Calculated properties

| formula | space group | experiment | functional | electronic band gap at the r2SCAN level without SOC [eV] |
|---|---|---|---|---|
| SrTh(CN2)3 | R3 | - | r2SCAN | 3.83 |
| NaCaAlCl6 (sodium calcium aluminum chloride) | P312 | - | r2SCAN | 5.22 |
| CsVP2O8 | C2/m | - | r2SCAN | 1.31 |
| MgCd2O3 (magnesium cadmium oxide) | Cmc2_1 | - | r2SCAN | 1.30 |
| AgGaOS | P21/c | - | r2SCAN | 1.26 |
| CsZn4P3 (cesium zinc phosphide) | P4/mmm | - | r2SCAN | 0.39 |
| Cs3KAu2Sb2 | Pm | - | r2SCAN | 1.20 |
| Rb2PbSn2Se4 (rubidium lead tin selenide) | C2/m | - | r2SCAN | 0.95 |
| SnAu2BaSe3S | P1 | - | r2SCAN | 0.93 |
| monoclinic Cu2SiS3 | Cc | band gap 2.56 eV (powder) | r2SCAN | 1.61 |
| NaCeAgS3 | P21/m | - | r2SCAN | 0.83 |
| NbBa2O3N | Immm | - | r2SCAN | 0.57 |
| AgAsO3 | C2/m | - | r2SCAN | 0.87 |
| K2AuTaS4 (potassium gold tantalum sulfide) | Fddd | - | r2SCAN | 2.49 |
| BaTa2O6 (barium tantalum oxide) | P4/mmm | BaTa2O6 (orthorhombic): band gap 4.1 eV | r2SCAN | 2.69 |
| Ba2B2O5 | P-1 | - | r2SCAN | 4.51 |
| SrTa2O11P2 | R-3m | - | r2SCAN | 3.17 |
| K3Bi2ScS6 (potassium bismuth scandium sulfide) | C2/m | - | r2SCAN | 2.30 |
| Na2KAt3 | I4/mmm | - | r2SCAN | 3.26 |
| (NH4)3Zr2(SO4)F9·2H2O | C2/m | - | r2SCAN | 5.01 |
| C8H12Cl4N4S2Zn | P-1 | - | r2SCAN | 3.30 |
| Na3IrF6 (sodium iridium fluoride) | P2_1/c | - | r2SCAN | 3.11 |
| Cu3SbS3 | P21/c | Cu3SbS3 (phase not stated): band gap 1.83 eV (approximate value) | r2SCAN | 1.03 |
| MgZr(PO4)2·4H2O | P-1 | - | r2SCAN | 5.15 |